Relaxed structures from a DFT study of Pt on Si's site in HfSiO4 (I41/amd)

They can include metastable forms and reference structures, such as a clean host or a free molecule. Learned potentials proposed many of the starting structures, and made any amorphous part.

A periodic cell (Hf16O64PtSi15, charge +2), relaxed in r2SCAN with forces of up to 0.26 eV/Å left:
96
Lattice="6.5812 -6.5812 5.9708 6.5812 6.5812 5.9708 -6.5812 -6.5812 5.9708" pbc="T T T"
O -1.168 -1.591 2.623
O 1.238 -1.593 2.639
Si 0.029 -1.627 3.732
Hf 3.456 1.645 3.74
O 3.322 -2.856 4.136
O 3.338 -0.416 4.142
O 0.027 -2.857 4.791
O 0.011 -0.41 4.818
Hf 0.031 -4.937 5.216
Si 3.323 -1.64 5.216
O 4.544 -4.962 5.595
O -4.497 -4.91 5.623
O -2.05 -4.933 5.641
O 2.109 -4.941 5.643
O 4.565 1.646 5.638
O 2.118 1.647 5.679
O 2.107 -1.638 6.295
O 4.547 -1.626 6.291
Si -3.277 -4.934 6.704
Si 3.343 -4.933 6.698
Hf 0.027 -1.664 6.697
Hf 6.61 -1.538 6.7
Si 3.356 1.647 6.73
Hf 6.613 4.806 6.694
O 6.662 -6.211 6.87
O 6.479 -3.689 6.889
O 0.034 -6.152 7.104
O 0.032 -3.72 7.105
O 6.616 0.442 7.137
O 6.617 2.833 7.137
O -3.309 -6.144 7.796
O 3.391 -6.13 7.809
O -3.307 -3.737 7.813
O 3.369 -3.725 7.789
O 3.352 0.431 7.802
O 3.359 2.867 7.798
Hf -3.258 -8.229 8.202
Hf 3.322 -8.224 8.204
Pt 6.648 -4.961 8.202
Si 0.04 -4.937 8.169
Hf 3.319 -1.643 8.204
Si 6.613 1.637 8.234
O -1.186 -8.198 8.605
O 1.251 -8.195 8.611
O -1.19 -1.68 8.608
O 1.245 -1.675 8.603
O 5.398 -1.683 8.614
O 7.808 -1.722 8.594
O -1.152 -4.941 9.271
O 1.236 -4.935 9.266
O 5.397 1.643 9.298
O 7.828 1.642 9.299
O 7.895 -4.998 9.533
O 5.368 -4.828 9.516
Si 0.029 -8.199 9.678
Hf 3.215 -4.932 9.707
Si 0.03 -1.677 9.676
Si 6.61 -1.667 9.703
Hf 9.883 1.643 9.702
Hf 3.341 1.65 9.708
O 3.329 -9.43 10.098
O 3.32 -6.992 10.117
O 3.304 -2.869 10.111
O 9.909 -2.878 10.119
O 3.312 -0.428 10.111
O 9.889 -0.445 10.093
O 0.03 -9.432 10.737
O 0.029 -0.439 10.729
O 0.032 -6.991 10.77
O 0.031 -2.887 10.768
O 6.635 -2.871 10.802
O 6.623 -0.434 10.761
Hf 0.027 -11.515 11.021
Si 3.317 -8.222 11.187
Hf 0.041 -4.943 11.191
Si 3.316 -1.647 11.188
Si 9.907 -1.649 11.187
Hf 6.614 -4.933 11.356
O 2.089 -4.934 11.604
O 4.53 -4.934 11.638
O 2.09 -8.227 12.258
O 4.526 -8.233 12.275
O 2.094 -1.662 12.265
O 11.136 -1.65 12.255
O 4.533 -1.646 12.267
O 8.702 -1.634 12.28
Si 3.296 -4.935 12.697
Hf 6.616 -1.626 12.671
O 6.61 -6.163 13.12
O 6.616 -3.708 13.122
O 3.292 -6.158 13.763
O 3.295 -3.719 13.77
Hf 3.321 -8.228 14.168
Si 6.615 -4.936 14.172
O 5.387 -4.939 15.223
O 7.84 -4.932 15.227

A periodic cell (Hf16O64PtSi15, charge -2), relaxed in r2SCAN with forces of up to 0.13 eV/Å left:
96
Lattice="6.5812 -6.5812 5.9708 6.5812 6.5812 5.9708 -6.5812 -6.5812 5.9708" pbc="T T T"
O -1.206 -1.793 2.651
O 1.243 -1.661 2.662
Si 0.013 -1.64 3.719
Hf 3.147 1.624 3.708
O 3.297 -2.872 4.145
O 3.307 -0.441 4.135
O 0.04 -2.874 4.807
O -0.018 -0.477 4.863
Hf 0.028 -4.935 5.236
Si 3.305 -1.651 5.217
O -4.428 -4.954 5.571
O 4.534 -4.881 5.588
O 4.508 1.636 5.639
O 2.123 -5.023 5.715
O -2.035 -4.93 5.658
O 2.079 1.644 5.659
O 4.511 -1.663 6.3
O 2.089 -1.641 6.287
Hf 6.622 4.88 6.63
Si -3.28 -4.952 6.709
Si 3.393 -4.899 6.73
Hf 6.598 -1.78 6.673
Hf 0.012 -1.649 6.698
Si 3.303 1.633 6.714
O 6.739 -6.329 6.864
O 6.687 -3.68 6.893
O -0.008 -6.149 7.117
O 0.017 -3.732 7.124
O 6.584 0.399 7.141
O 6.622 2.812 7.126
O -3.305 -6.175 7.776
O 3.752 -6.092 7.83
O -3.334 -3.743 7.792
O 3.258 -3.703 7.802
O 3.31 0.42 7.794
O 3.298 2.857 7.789
Hf 3.344 -8.259 8.203
Hf -3.29 -8.243 8.204
Si -0.016 -4.942 8.216
Hf 3.307 -1.656 8.207
Si 6.601 1.607 8.215
Pt 5.939 -5.484 8.413
O -1.209 -8.19 8.573
O 1.252 -8.157 8.586
O -1.225 -1.721 8.594
O 1.223 -1.68 8.568
O 7.814 -1.658 8.611
O 5.363 -1.684 8.664
O 1.224 -4.983 9.264
O -1.249 -4.943 9.271
O 5.378 1.646 9.29
O 7.809 1.635 9.321
O 7.692 -5.024 9.385
Si 0.014 -8.192 9.644
Si 0.012 -1.698 9.647
O 5.199 -4.267 9.736
Si 6.614 -1.664 9.701
Hf 3.305 1.637 9.693
Hf 9.905 1.624 9.727
Hf 3.308 -4.901 9.823
O 3.297 -9.447 10.101
O 3.311 -7.027 10.086
O 9.833 -2.882 10.12
O 3.132 -2.833 10.127
O 9.924 -0.451 10.123
O 3.319 -0.424 10.115
O 0.022 -9.444 10.632
O -0.006 -7.006 10.745
O 0.034 -2.913 10.736
O 0.023 -0.469 10.665
O 6.586 -0.409 10.755
O 6.801 -2.778 10.875
Hf 0.065 -11.499 11.245
Si 3.303 -8.23 11.18
Hf -0.031 -4.985 11.197
Hf 6.559 -4.9 11.186
Si 9.901 -1.664 11.192
Si 3.297 -1.638 11.19
O 2.057 -4.956 11.633
O 4.477 -5.104 11.756
O 2.094 -8.208 12.249
O 4.541 -1.684 12.229
O 11.125 -1.726 12.25
O 4.507 -8.253 12.268
O 2.119 -1.673 12.293
O 8.731 -1.541 12.318
Hf 6.62 -1.631 12.669
Si 3.236 -4.99 12.753
O 6.608 -6.175 13.124
O 6.591 -3.71 13.121
O 3.2 -6.189 13.834
O 3.266 -3.743 13.789
Hf 3.28 -8.258 14.175
Si 6.592 -4.947 14.183
O 5.348 -4.958 15.216
O 7.83 -4.936 15.233

A periodic cell (Hf16O64PtSi15, charge -2), relaxed in r2SCAN with forces of up to 0.13 eV/Å left:
96
Lattice="6.5812 -6.5812 5.9708 6.5812 6.5812 5.9708 -6.5812 -6.5812 5.9708" pbc="T T T"
O 1.191 -1.465 2.624
O -1.236 -1.657 2.663
Si -0.017 -1.599 3.72
Hf 3.334 1.677 3.829
O 3.244 -2.821 4.127
O 3.306 -0.409 4.168
O 0.023 -2.841 4.778
O 0.036 -0.419 4.83
Hf -0.017 -4.924 5.233
Si 3.298 -1.631 5.231
O -4.486 -4.975 5.583
O 4.436 -4.822 5.563
O -2.089 -4.932 5.661
O 2.049 -4.926 5.67
O 4.545 1.652 5.68
O 2.101 1.604 5.785
O 4.519 -1.66 6.297
O 2.092 -1.64 6.308
Hf 6.553 4.924 6.62
O 6.152 -6.296 6.745
Si -3.337 -4.937 6.742
Si 3.302 -4.926 6.724
Hf 6.593 -1.756 6.72
Hf 0.015 -1.632 6.693
Si 3.341 1.632 6.782
O 6.635 -3.755 6.97
O -0.005 -6.146 7.128
O 0 -3.721 7.113
O 6.594 2.844 7.149
O 6.591 0.393 7.157
O -3.229 -6.154 7.821
O 3.323 -6.171 7.763
O -3.266 -3.698 7.788
O 3.324 -3.721 7.809
O 3.373 0.405 7.842
O 3.337 2.857 7.847
Pt 7.171 -5.372 8.099
Hf -3.285 -8.206 8.219
Hf 3.298 -8.221 8.215
Si 0.029 -4.929 8.213
Hf 3.316 -1.67 8.218
Si 6.579 1.621 8.216
O -1.223 -8.198 8.624
O 1.218 -8.205 8.611
O -1.203 -1.695 8.576
O 1.244 -1.735 8.573
O 5.379 -1.683 8.622
O 7.815 -1.685 8.66
O -1.18 -4.922 9.297
O 1.242 -4.944 9.28
O 5.37 1.648 9.31
O 7.787 1.649 9.31
O 5.325 -4.939 9.534
O 7.972 -4.553 9.641
Si 0.024 -1.712 9.635
Si 0.003 -8.21 9.69
Hf 3.414 -4.938 9.745
Si 6.58 -1.65 9.713
Hf 3.289 1.64 9.727
Hf 9.852 1.664 9.726
O 3.279 -9.444 10.136
O 3.276 -7.02 10.119
O 3.286 -2.86 10.141
O 9.971 -2.826 10.114
O 3.307 -0.443 10.119
O 9.881 -0.409 10.15
O 0.063 -0.463 10.62
O -0.009 -9.44 10.725
O 0.009 -7.012 10.78
O 0.005 -2.893 10.758
O 6.577 -0.4 10.763
O 6.505 -2.786 10.864
Hf -0.042 -11.541 11.181
Si 3.288 -8.223 11.202
Hf 0.038 -4.97 11.195
Hf 6.559 -4.884 11.176
Si 3.288 -1.644 11.206
Si 9.872 -1.641 11.203
O 2.059 -4.947 11.645
O 4.495 -4.92 11.753
O 2.085 -8.221 12.29
O 4.516 -8.206 12.261
O 8.643 -1.655 12.262
O 11.064 -1.734 12.283
O 2.068 -1.628 12.275
O 4.488 -1.632 12.303
Si 3.246 -4.934 12.746
Hf 6.573 -1.636 12.692
O 6.577 -6.177 13.132
O 6.574 -3.697 13.131
O 3.242 -6.154 13.817
O 3.216 -3.7 13.804
Hf 3.299 -8.237 14.191
Si 6.582 -4.939 14.176
O 5.345 -4.928 15.234
O 7.815 -4.933 15.228

A periodic cell (Hf16O64PtSi15, charge -3, atomic moments summing to 0.9 μB), relaxed in r2SCAN with forces of up to 0.31 eV/Å left:
96
Lattice="6.5812 -6.5812 5.9708 6.5812 6.5812 5.9708 -6.5812 -6.5812 5.9708" pbc="T T T"
O -1.206 -1.689 2.706
O 1.235 -1.603 2.702
Si 0.017 -1.659 3.775
Hf 3.256 1.603 3.785
O 3.439 -0.457 4.123
O 3.212 -2.862 4.191
O 0.109 -2.899 4.838
O -0.08 -0.496 4.899
Si 3.28 -1.622 5.248
Hf 0.067 -4.984 5.252
O 2.102 -5.175 5.606
O -4.458 -5.006 5.649
O -2.043 -4.985 5.676
O 4.459 -4.86 5.676
O 4.571 1.61 5.701
O 2.163 1.628 5.778
O 2.058 -1.236 6.224
O 4.509 -1.709 6.312
Si -3.272 -4.976 6.747
Hf 6.622 -1.711 6.686
Si 3.263 -4.784 6.836
Hf 0.091 -1.697 6.759
Si 3.391 1.595 6.816
Hf 6.596 5.014 6.752
O 6.779 -3.626 6.951
O 6.478 -6.19 7.093
O -0.106 -3.775 7.149
O 0.031 -6.194 7.176
O 2.459 -3.385 7.181
O 6.619 0.427 7.151
O 6.61 2.866 7.177
O -3.261 -6.196 7.813
O 3.165 -6.145 7.837
O -3.29 -3.762 7.831
O 3.411 0.378 7.886
O 3.368 2.838 7.861
Hf -3.277 -8.253 8.239
Hf 3.313 -8.224 8.224
Si 0.013 -4.963 8.249
O 4.279 -4.079 8.177
Hf 3.334 -1.823 8.173
Si 6.617 1.634 8.232
O -1.193 -8.227 8.606
O 1.249 -8.227 8.625
O 5.413 -1.65 8.637
O 1.246 -1.629 8.647
Pt 6.043 -4.748 8.731
O -1.181 -1.697 8.659
O 7.861 -1.66 8.675
O -1.19 -4.967 9.336
O 1.244 -4.924 9.326
O 5.423 1.627 9.343
O 7.845 1.61 9.293
O 7.855 -5.103 9.537
Si 0.021 -8.212 9.687
Si 0.038 -1.658 9.732
Si 6.619 -1.689 9.716
Hf 3.32 1.573 9.75
Hf 3.343 -5.033 9.785
Hf 9.901 1.606 9.801
O 3.252 -2.922 10.139
O 9.948 -0.489 10.127
O 3.313 -9.492 10.161
O 3.351 -7.075 10.152
O 9.913 -2.905 10.157
O 3.321 -0.479 10.168
O 0.005 -9.44 10.707
O 0.041 -7.004 10.771
O 0.036 -2.877 10.804
O 6.607 -2.899 10.816
O 6.592 -0.481 10.813
O 0.026 -0.444 10.798
Si 3.348 -8.288 11.237
Hf 0.031 -4.934 11.238
Si 3.295 -1.698 11.214
Si 9.898 -1.682 11.222
Hf 6.714 -5.027 11.296
Hf 0.001 -11.499 11.363
O 4.546 -4.974 11.619
O 2.11 -4.975 11.675
O 4.558 -8.299 12.317
O 2.132 -8.21 12.3
O 2.098 -1.682 12.317
O 4.523 -1.72 12.283
O 8.669 -1.702 12.281
O 11.091 -1.669 12.321
Si 3.345 -4.969 12.734
Hf 6.597 -1.684 12.701
O 6.564 -6.192 13.191
O 6.607 -3.742 13.175
O 3.358 -6.191 13.798
O 3.339 -3.745 13.801
Hf 3.336 -8.266 14.209
Si 6.602 -4.963 14.261
O 5.377 -4.95 15.321
O 7.854 -4.968 15.282

A periodic cell (Hf16O64PtSi15, charge +2), relaxed in HSE06 with forces of up to 0.42 eV/Å left:
96
Lattice="6.5812 -6.5812 5.9708 6.5812 6.5812 5.9708 -6.5812 -6.5812 5.9708" pbc="T T T"
O 1.168 -1.574 2.634
O -1.242 -1.741 2.667
Si -0.03 -1.658 3.738
Hf 3.455 1.634 3.789
O 3.256 -2.871 4.137
O 3.292 -0.443 4.169
O -0.012 -2.884 4.803
O -0.008 -0.45 4.824
Hf -0.033 -4.95 5.248
Si 3.272 -1.665 5.227
O -2.384 -4.95 5.589
O 4.431 -4.946 5.588
O 2.114 1.631 5.635
O 2.024 -4.949 5.651
O 4.563 1.631 5.658
O 2.068 -1.678 6.31
O 4.495 -1.645 6.291
Si 3.245 -4.948 6.714
Hf -0.014 -1.666 6.709
Hf 6.565 -1.54 6.698
Si 3.32 1.632 6.697
Hf 6.561 4.803 6.697
Si -3.403 -4.944 6.832
O 6.128 -6.296 7.075
O -0.05 -6.152 7.115
O -0.051 -3.75 7.113
O 6.087 -3.588 7.123
O 6.613 0.443 7.131
O 6.61 2.821 7.132
O 3.304 -6.155 7.791
O 3.297 -3.743 7.793
O 3.306 0.424 7.775
O 3.307 2.841 7.775
O -3.252 -6.159 7.876
O -3.233 -3.734 7.878
Pt 6.813 -4.945 8.015
Hf -3.301 -8.24 8.219
Hf 3.272 -8.227 8.208
Si 0.034 -4.95 8.195
Hf 3.272 -1.67 8.208
Si 6.592 1.632 8.223
O -1.227 -8.249 8.625
O 1.195 -8.223 8.617
O -1.227 -1.656 8.62
O 1.196 -1.685 8.614
O 7.749 -1.745 8.606
O 5.338 -1.561 8.64
O -1.135 -4.953 9.314
O 1.257 -4.95 9.255
O 5.375 1.632 9.29
O 7.774 1.632 9.31
O 5.467 -4.958 9.386
O 7.89 -4.936 9.443
Hf 3.343 1.632 9.587
Si -0.011 -8.243 9.692
Hf 3.322 -4.948 9.685
Si -0.011 -1.666 9.687
Si 6.55 -1.656 9.71
Hf 9.812 1.633 9.677
O 3.203 -9.486 10.121
O 3.289 -7.042 10.114
O 3.295 -2.855 10.116
O 9.873 -2.872 10.141
O 3.198 -0.41 10.12
O 9.839 -0.444 10.109
O -0.016 -9.458 10.771
O 0.005 -7.024 10.772
O 0.001 -2.88 10.771
O 6.564 -2.866 10.795
O -0.015 -0.446 10.757
O 6.573 -0.433 10.776
Hf -0.163 -11.539 11.055
Si 3.267 -8.262 11.19
Hf 0.062 -4.951 11.169
Si 9.852 -1.651 11.199
Si 3.266 -1.634 11.19
Hf 6.581 -4.949 11.271
O 2.101 -4.948 11.583
O 4.515 -4.95 11.622
O 1.582 -11.508 12.332
O 2.054 -8.27 12.277
O 4.48 -8.255 12.268
O 11.075 -1.672 12.263
O 2.051 -1.63 12.274
O 4.477 -1.636 12.271
O 8.647 -1.637 12.281
Si 3.291 -4.948 12.682
Hf 6.565 -1.653 12.681
O 6.626 -6.166 13.127
O 6.625 -3.735 13.127
O 3.258 -6.159 13.758
O 3.258 -3.737 13.758
Hf 3.282 -8.236 14.192
Si 6.617 -4.95 14.184
O 5.353 -4.95 15.205
O 7.788 -4.949 15.336

A periodic cell (Hf16O64PtSi15, charge +1, net moment 1 μB), relaxed in HSE06 with forces of up to 0.12 eV/Å left:
96
Lattice="6.5812 -6.5812 5.9708 6.5812 6.5812 5.9708 -6.5812 -6.5812 5.9708" pbc="T T T"
O -1.199 -1.583 2.643
O 1.199 -1.582 2.643
Si 0 -1.622 3.739
Hf 3.365 1.643 3.761
O 3.284 -2.848 4.142
O 3.301 -0.423 4.157
O 0.001 -2.859 4.789
O 0.001 -0.44 4.853
Hf -0.001 -4.937 5.224
Si 3.295 -1.643 5.225
O -4.501 -4.936 5.604
O 4.499 -4.936 5.6
O -2.079 -4.936 5.661
O 2.08 -4.936 5.66
O 2.102 1.646 5.708
O 4.527 1.645 5.65
O 2.09 -1.654 6.309
O 4.514 -1.636 6.293
Si -3.314 -4.937 6.712
Si 3.315 -4.937 6.711
Hf 0 -1.668 6.705
Hf 6.583 -1.567 6.685
Si 3.327 1.645 6.749
Hf 6.583 4.868 6.691
O 6.576 -6.155 6.86
O 6.576 -3.703 6.853
O 0.001 -6.144 7.116
O 0.001 -3.729 7.117
O 6.582 0.446 7.146
O 6.582 2.852 7.148
O -3.348 -6.137 7.807
O 3.35 -6.136 7.807
O -3.355 -3.738 7.809
O 3.356 -3.739 7.809
O 3.336 0.427 7.814
O 3.337 2.861 7.815
Hf -3.295 -8.223 8.209
Hf 3.296 -8.223 8.213
Si 0.001 -4.937 8.188
Pt 6.586 -4.921 8.21
Hf 3.295 -1.65 8.211
Si 6.582 1.648 8.232
O -1.217 -8.18 8.605
O 1.218 -8.18 8.604
O -1.217 -1.69 8.608
O 1.217 -1.69 8.607
O 5.383 -1.706 8.611
O 7.78 -1.707 8.611
O -1.201 -4.935 9.274
O 1.204 -4.935 9.273
O 5.374 1.645 9.303
O 7.789 1.645 9.304
O 5.357 -4.958 9.563
O 7.809 -4.958 9.564
Si 0 -8.19 9.669
Hf 3.219 -4.938 9.735
Si 0 -1.68 9.673
Si 6.581 -1.67 9.708
Hf 3.313 1.645 9.717
Hf 9.85 1.645 9.712
O 3.297 -9.43 10.113
O 3.281 -7.004 10.128
O 3.283 -2.87 10.126
O 9.881 -2.869 10.126
O 3.297 -0.443 10.113
O 9.866 -0.445 10.113
O 0 -9.416 10.709
O 0 -0.454 10.716
O 0 -6.989 10.768
O 0 -2.88 10.771
O 6.582 -2.86 10.812
O 6.582 -0.436 10.761
Hf 0.001 -11.516 11.039
Si 3.287 -8.224 11.195
Hf 0.002 -4.933 11.197
Si 3.287 -1.65 11.195
Si 9.876 -1.65 11.196
Hf 6.581 -4.94 11.353
O 2.055 -4.936 11.621
O 4.482 -4.935 11.678
O 2.067 -8.218 12.263
O 4.493 -8.235 12.279
O 2.068 -1.654 12.264
O 11.095 -1.655 12.265
O 4.494 -1.641 12.277
O 8.67 -1.641 12.278
Si 3.256 -4.937 12.72
Hf 6.581 -1.625 12.675
O 6.582 -6.165 13.139
O 6.582 -3.708 13.137
O 3.246 -6.154 13.784
O 3.246 -3.719 13.785
Hf 3.286 -8.231 14.178
Si 6.582 -4.936 14.181
O 5.354 -4.936 15.224
O 7.81 -4.936 15.224

A periodic cell (Hf16O64PtSi15), relaxed in HSE06 with forces of up to 0.28 eV/Å left:
96
Lattice="6.5812 -6.5812 5.9708 6.5812 6.5812 5.9708 -6.5812 -6.5812 5.9708" pbc="T T T"
O -1.201 -1.576 2.644
O 1.201 -1.574 2.645
Si 0 -1.616 3.738
Hf 3.313 1.64 3.776
O 3.28 -2.846 4.141
O 3.303 -0.427 4.161
O 0.001 -2.865 4.78
O 0.001 -0.465 4.879
Hf -0.001 -4.937 5.224
Si 3.294 -1.645 5.226
O -4.484 -4.936 5.585
O 4.479 -4.935 5.579
O -2.076 -4.937 5.67
O 2.076 -4.937 5.669
O 4.529 1.646 5.652
O 2.109 1.649 5.751
O 2.092 -1.659 6.311
O 4.513 -1.637 6.29
Si -3.322 -4.938 6.716
Si 3.322 -4.938 6.714
Hf -0.001 -1.671 6.703
Hf 6.582 -1.609 6.664
Hf 6.582 4.93 6.684
O 6.569 -6.124 6.809
O 6.569 -3.71 6.783
Si 3.344 1.645 6.764
O 0.001 -6.142 7.114
O 0.001 -3.733 7.116
O 6.582 0.441 7.147
O 6.582 2.867 7.15
O -3.353 -6.139 7.807
O 3.355 -6.139 7.806
O -3.364 -3.738 7.811
O 3.365 -3.739 7.809
O 3.357 0.424 7.824
O 3.358 2.865 7.826
Hf -3.301 -8.218 8.21
Hf 3.301 -8.218 8.213
Si 0.002 -4.938 8.197
Pt 6.593 -4.885 8.208
Hf 3.301 -1.656 8.211
Si 6.581 1.653 8.223
O -1.221 -8.157 8.592
O 1.222 -8.157 8.591
O -1.22 -1.709 8.601
O 1.221 -1.708 8.6
O 5.381 -1.711 8.609
O 7.781 -1.713 8.609
O -1.211 -4.934 9.273
O 1.215 -4.935 9.272
O 5.376 1.645 9.305
O 7.787 1.645 9.305
O 5.381 -4.991 9.622
O 7.79 -4.992 9.628
Si 0.001 -8.17 9.651
Hf 3.275 -4.941 9.747
Si 0.001 -1.693 9.662
Si 6.581 -1.677 9.703
Hf 3.313 1.645 9.72
Hf 9.849 1.645 9.715
O 3.3 -9.429 10.113
O 3.28 -7.007 10.131
O 3.286 -2.869 10.128
O 9.877 -2.869 10.128
O 3.299 -0.447 10.113
O 9.863 -0.448 10.111
O 0.001 -9.406 10.66
O 0 -0.46 10.681
O 0 -6.984 10.764
O 0 -2.878 10.773
O 6.582 -2.846 10.827
O 6.582 -0.435 10.752
Hf -0.001 -11.515 11.044
Si 3.288 -8.226 11.196
Hf 0.003 -4.929 11.196
Si 3.287 -1.651 11.194
Si 9.875 -1.651 11.195
Hf 6.581 -4.948 11.348
O 2.055 -4.935 11.622
O 4.474 -4.933 11.719
O 2.068 -8.22 12.26
O 4.49 -8.241 12.28
O 2.07 -1.652 12.262
O 11.092 -1.654 12.263
O 4.491 -1.64 12.276
O 8.672 -1.64 12.277
Si 3.24 -4.936 12.733
Hf 6.58 -1.626 12.67
O 6.582 -3.699 13.148
O 6.582 -6.174 13.151
O 3.226 -6.158 13.793
O 3.226 -3.715 13.794
Hf 3.28 -8.237 14.177
Si 6.582 -4.935 14.181
O 5.345 -4.938 15.213
O 7.819 -4.937 15.213

A periodic cell (Hf16O64PtSi15, charge -1, net moment 1 μB), relaxed in HSE06:
96
Lattice="6.5812 -6.5812 5.9708 6.5812 6.5812 5.9708 -6.5812 -6.5812 5.9708" pbc="T T T"
O -1.178 -1.561 2.611
O 1.231 -1.613 2.681
Si -0.002 -1.616 3.732
Hf 3.265 1.616 3.785
O 3.349 -0.454 4.14
O 3.309 -2.876 4.171
O -0.01 -2.865 4.778
O -0.125 -0.473 4.877
Hf 0.001 -4.937 5.225
Si 3.288 -1.648 5.224
O 4.464 -5.061 5.574
O -4.463 -4.811 5.573
O -2.071 -4.926 5.671
O 2.071 -4.947 5.672
O 4.524 1.636 5.655
O 2.108 1.683 5.76
O 2.061 -1.628 6.278
O 4.483 -1.588 6.309
Si -3.32 -4.934 6.717
Si 3.321 -4.939 6.718
Hf -0.023 -1.665 6.702
Hf 6.552 -1.672 6.665
Hf 6.61 4.962 6.664
O 6.937 -6.168 6.783
O 6.227 -3.704 6.784
Si 3.343 1.659 6.768
O 0.003 -6.142 7.119
O -0.002 -3.731 7.119
O 6.575 0.427 7.145
O 6.589 2.863 7.145
O -3.323 -6.167 7.768
O 3.376 -6.115 7.838
O -3.375 -3.759 7.838
O 3.324 -3.705 7.768
O 3.334 0.442 7.834
O 3.372 2.884 7.823
Hf -3.286 -8.231 8.211
Hf 3.321 -8.197 8.208
Si 0.001 -4.936 8.207
Pt 6.582 -4.936 8.21
Hf 3.287 -1.642 8.209
Si 6.582 1.645 8.214
O -1.202 -8.185 8.586
O 1.239 -8.146 8.597
O -1.239 -1.727 8.597
O 1.204 -1.689 8.586
O 7.76 -1.731 8.581
O 5.351 -1.679 8.652
O -1.218 -4.944 9.275
O 1.218 -4.929 9.275
O 5.376 1.648 9.302
O 7.787 1.643 9.301
O 7.814 -5.292 9.637
O 5.35 -4.582 9.637
Si 0.014 -8.175 9.653
Si -0.014 -1.699 9.653
Si 6.584 -1.676 9.703
Hf 9.854 1.62 9.721
Hf 3.309 1.669 9.718
Hf 3.318 -4.907 9.753
O 3.329 -9.4 10.091
O 3.306 -6.99 10.142
O 9.857 -2.883 10.142
O 3.233 -2.837 10.111
O 9.834 -0.472 10.092
O 3.273 -0.416 10.142
O 0.039 -9.41 10.661
O -0.038 -0.463 10.66
O 6.591 -0.426 10.748
O -0.008 -6.994 10.766
O 0.009 -2.879 10.765
O 6.706 -2.819 10.847
Hf 0 -11.518 11.099
Si 3.282 -8.218 11.196
Hf -0.001 -4.936 11.195
Si 9.881 -1.655 11.195
Si 3.293 -1.643 11.196
Hf 6.582 -4.936 11.292
O 2.058 -4.928 11.625
O 4.474 -4.975 11.73
O 2.054 -8.242 12.25
O 4.521 -1.663 12.25
O 11.11 -1.631 12.249
O 4.464 -8.265 12.3
O 2.099 -1.704 12.281
O 8.698 -1.608 12.299
Si 3.238 -4.951 12.738
Hf 6.607 -1.627 12.671
O 6.577 -6.171 13.141
O 6.586 -3.702 13.141
O 3.209 -6.175 13.794
O 3.248 -3.734 13.805
Hf 3.261 -8.258 14.183
Si 6.582 -4.936 14.181
O 5.347 -4.941 15.22
O 7.816 -4.932 15.221

A periodic cell (Hf16O64PtSi15, charge -2), relaxed in HSE06 with forces of up to 0.12 eV/Å left:
96
Lattice="6.5812 -6.5812 5.9708 6.5812 6.5812 5.9708 -6.5812 -6.5812 5.9708" pbc="T T T"
O 0.493 0.386 0.806
O -1.171 -1.572 2.603
O 1.247 -1.634 2.701
Si -0.003 -1.615 3.73
O 1.26 1.153 3.673
Hf 3.226 1.598 3.786
O 3.386 -0.472 4.127
O 3.321 -2.891 4.188
O -0.012 -2.868 4.777
O -0.181 -0.487 4.88
Hf 0.001 -4.937 5.226
Si 3.288 -1.649 5.224
O 4.451 -5.117 5.57
O -4.449 -4.755 5.569
O -2.069 -4.925 5.671
O 2.069 -4.949 5.672
O 4.521 1.631 5.659
O 2.106 1.708 5.763
O 2.046 -1.614 6.261
O 4.464 -1.551 6.322
Si -3.321 -4.933 6.719
Si 3.322 -4.94 6.72
Hf -0.035 -1.657 6.702
Hf 6.533 -1.711 6.663
Hf 6.628 5.002 6.663
O 6.092 -3.677 6.777
Si 3.34 1.667 6.768
O 0.003 -6.143 7.121
O -0.003 -3.73 7.121
O 6.572 0.425 7.142
O 6.592 2.865 7.143
O -3.303 -6.183 7.748
O 3.303 -3.69 7.747
O 3.366 -6.108 7.847
O -3.364 -3.765 7.847
O 3.318 0.452 7.839
O 3.375 2.892 7.824
Hf -3.278 -8.238 8.211
Hf 3.331 -8.186 8.209
Si 0.001 -4.936 8.213
Pt 6.583 -4.937 8.21
Hf 3.279 -1.634 8.209
Si 6.582 1.645 8.207
O -1.192 -8.201 8.582
O 1.248 -8.144 8.597
O -1.247 -1.73 8.596
O 1.194 -1.673 8.582
O 7.753 -1.72 8.573
O 5.335 -1.658 8.672
O -1.22 -4.946 9.277
O 1.22 -4.927 9.278
O 5.375 1.648 9.3
O 7.788 1.642 9.299
O 5.322 -4.447 9.643
Si 0.023 -8.177 9.653
Si -0.022 -1.696 9.653
Si 6.585 -1.677 9.7
Hf 9.862 1.609 9.721
Hf 3.302 1.681 9.719
Hf 3.356 -4.889 9.755
O 3.34 -9.39 10.085
O 3.312 -6.985 10.144
O 9.851 -2.888 10.144
O 3.197 -2.819 10.098
O 9.824 -0.482 10.085
O 3.26 -0.401 10.159
O 0.063 -9.413 10.658
O -0.063 -0.46 10.658
O 6.594 -0.424 10.748
O -0.013 -6.997 10.762
O 0.014 -2.876 10.762
O 6.761 -2.805 10.85
Hf 0 -11.518 11.163
Si 3.277 -8.213 11.196
Hf -0.001 -4.936 11.194
Hf 6.582 -4.936 11.228
Si 9.886 -1.659 11.195
Si 3.294 -1.642 11.196
O 2.061 -4.923 11.629
O 4.476 -4.999 11.733
O 2.049 -8.248 12.248
O 4.535 -1.676 12.233
O 11.114 -1.625 12.247
O 4.454 -8.275 12.306
O 2.118 -1.741 12.293
O 8.709 -1.598 12.305
Si 3.241 -4.959 12.738
Hf 6.618 -1.634 12.672
O 6.577 -6.169 13.134
O 6.586 -3.704 13.134
O 3.207 -6.183 13.795
O 3.264 -3.744 13.81
Hf 3.251 -8.268 14.183
Si 6.582 -4.936 14.181
O 5.349 -4.941 15.227
O 7.813 -4.932 15.228
